PBEsol, harmonic predicts that beta-MnO2 has a lowest zone-centre optic phonon wavenumber calculated with PBEsol (negative when imaginary) of 125 cm-1, a highest Γ-point phonon frequency without LO-TO splitting (PBEsol) of 760 cm-1, a PBEsol frequency of the softest cell-doubling mode (negative values denote imaginary modes) of 142 cm-1, a largest imaginary phonon frequency from PBEsol (shown as negative, 0 if none) of 0 cm-1, a PBEsol highest phonon frequency ω_max of 760 cm-1 and a centroid of the PBEsol phonon density of states of 424 cm-1. When MnO2 (lambda, delithiated spinel, Fd-3m) is measured, the highest zone-centre phonon is 640 cm⁻¹ (powder, ex situ Raman mapping).
PBEsol, harmonic predicts that tetragonal CsBaP (space group #129) (element: Ba) has a lowest zone-centre optic phonon wavenumber calculated with PBEsol (negative when imaginary) of 23 cm-1, a highest Γ-point phonon frequency without LO-TO splitting (PBEsol) of 202 cm-1, a PBEsol frequency of the softest cell-doubling mode (negative values denote imaginary modes) of -13 cm-1, a largest imaginary phonon frequency from PBEsol (shown as negative, 0 if none) of -13 cm-1 and a PBEsol highest phonon frequency ω_max of 221 cm-1.
PBEsol, harmonic gives cubic Mg6ZrS8 (space group #225) a lowest zone-centre optic phonon wavenumber calculated with PBEsol (negative when imaginary) of 86 cm-1, a highest Γ-point phonon frequency without LO-TO splitting (PBEsol) of 355 cm-1, a PBEsol frequency of the softest cell-doubling mode (negative values denote imaginary modes) of 66 cm-1, a largest imaginary phonon frequency from PBEsol (shown as negative, 0 if none) of 0 cm-1, a PBEsol highest phonon frequency ω_max of 379 cm-1 and a centroid of the PBEsol phonon density of states of 218 cm-1.
PBEsol, harmonic predicts that trigonal LaPr4Ga (space group #164) has a lowest zone-centre optic phonon wavenumber calculated with PBEsol (negative when imaginary) of 25 cm-1, a highest Γ-point phonon frequency without LO-TO splitting (PBEsol) of 172 cm-1, a PBEsol frequency of the softest cell-doubling mode (negative values denote imaginary modes) of -54 cm-1, a largest imaginary phonon frequency from PBEsol (shown as negative, 0 if none) of -54 cm-1 and a PBEsol highest phonon frequency ω_max of 176 cm-1.
PBEsol, harmonic gives beta-Li2TiO3 a lowest zone-centre optic phonon wavenumber calculated with PBEsol (negative when imaginary) of 71 cm-1, a highest Γ-point phonon frequency without LO-TO splitting (PBEsol) of 714 cm-1, a PBEsol frequency of the softest cell-doubling mode (negative values denote imaginary modes) of 63 cm-1, a largest imaginary phonon frequency from PBEsol (shown as negative, 0 if none) of 0 cm-1, a PBEsol highest phonon frequency ω_max of 751 cm-1 and a centroid of the PBEsol phonon density of states of 380 cm-1.
PBEsol, harmonic predicts that tetragonal BaNi2P8 (space group #139) (element: Ba) has a lowest zone-centre optic phonon wavenumber calculated with PBEsol (negative when imaginary) of -19 cm-1, a highest Γ-point phonon frequency without LO-TO splitting (PBEsol) of 532 cm-1, a PBEsol frequency of the softest cell-doubling mode (negative values denote imaginary modes) of -29 cm-1, a largest imaginary phonon frequency from PBEsol (shown as negative, 0 if none) of -29 cm-1 and a PBEsol highest phonon frequency ω_max of 532 cm-1.
PBEsol, harmonic predicts that PbNb2O6 (space group Pbcn) has a lowest zone-centre optic phonon wavenumber calculated with PBEsol (negative when imaginary) of 43 cm-1, a highest Γ-point phonon frequency without LO-TO splitting (PBEsol) of 843 cm-1, a PBEsol frequency of the softest cell-doubling mode (negative values denote imaginary modes) of 25 cm-1, a largest imaginary phonon frequency from PBEsol (shown as negative, 0 if none) of 0 cm-1, a PBEsol highest phonon frequency ω_max of 853 cm-1 and a centroid of the PBEsol phonon density of states of 333 cm-1.